{"formula": "V5Al3", "sg": "I-4m2", "case": "(100)-oriented surface, 5.5 Å slab", "xc": "DFT-HSE06", "computed band gap [eV]": 0.00}
{"formula": "LaSe2 (lanthanum diselenide)", "sg": "Immm", "case": "(100)-oriented surface, 8.6 Å slab", "measured": "LaSe2 (P21/c): band gap 1.06 eV (film, optical transmission)", "xc": "DFT (LDA)", "computed band gap [eV]": 0.56}
{"formula": "Ta2Al3", "case": "(100)-oriented film, thickness ≈ 9 Å, Cu substituted for the outermost Al", "xc": "DFT-PBEsol", "computed band gap [eV]": 0.00}
{"formula": "Mg3In2Ga", "sg": "Cmmm", "xc": "HSEsol", "computed band gap [eV]": 0.00}
{"formula": "Sc2Au3Ag", "sg": "P4mm", "case": "(110) surface, 5.0 Å film", "xc": "DFT-HSE06", "computed band gap [eV]": 0.00}
{"formula": "Fe2Al", "sg": "I4/mmm", "xc": "DFT-HSE06", "computed band gap [eV]": 0.00}
{"formula": "Ba4Bi2O", "sg": "I4mm", "case": "(100) surface, 10.4 Å film", "xc": "DFT-r2SCAN", "remark": "doubtful: the cells may differ in a second way, such as a distortion that only some of them made, so their differences needn't come from the stated change", "computed band gap [eV]": 0.48}
{"formula": "KCuH2", "sg": "C2/m", "xc": "GW (G0W0 from PBEsol)", "computed band gap [eV]": 2.37}
{"formula": "SrNi2F6", "sg": "P-31m", "case": "(11-20)-oriented surface, 7.8 Å slab", "xc": "DFT-HSE06", "computed band gap [eV]": 5.43}
{"formula": "VSnS2Se2", "sg": "P2/m", "xc": "PBEsol+DMFT", "computed band gap [eV]": 0.00}
{"formula": "Te2O3F2", "sg": "P-1", "case": "freestanding sheet, thickness of 2 layers", "xc": "r2SCAN+D3(BJ)", "computed band gap [eV]": 4.00}
{"formula": "AgCuAu2Sn2", "sg": "Cmme", "case": "(010) surface, 13.3 Å film", "xc": "DFT (LDA)", "computed band gap [eV]": 0.00}